zirconium tungstate in P-3m1 was studied in MACE-MPA-0+D3(BJ) (machine-learned potential) (remark: without LO-TO splitting), where its top optical phonon equals 988 cm⁻¹. Experiment gives ZrW2O8 (P213) a highest zone-centre phonon of 1030 cm⁻¹ (powder, 298 K, Raman).
In2HfC in P6_3/mmc was studied in DFT (PBEsol) (remark: without LO-TO splitting), where its top optical phonon equals 399 cm⁻¹.
NaLi2IrH6 in P-3m1 was studied in DFT (PBEsol) (remark: without LO-TO splitting), where its top optical phonon equals 2064 cm⁻¹.
Within PET-OMat-S (machine-learned potential), D022 NbAl3 in I4/mmm (remark: without LO-TO splitting) is found to have a top optical phonon of 350 cm⁻¹.
CuGa2Te4 in P-42m was studied in DFT-LDA (remark: without LO-TO splitting), where its top optical phonon equals 235 cm⁻¹.
Within SevenNet-0 (machine-learned potential), TaRh2B4 in Immm (remark: doubtful: it relaxed to a cell whose proportions differ from the given one's by over 8%; without LO-TO splitting) is found to have a top optical phonon of 628 cm⁻¹.
Within DFT (PBEsol), Ti2FeAuCo2Al2 in P-4m2 (remark: not the ground state; without LO-TO splitting) is found to have a top optical phonon of 352 cm⁻¹.
montroydite (mercuric oxide) (+0.75% uniaxial strain along [100]) was studied in rev-vdW-DF2 (remark: without LO-TO splitting), where its top optical phonon equals 551 cm⁻¹.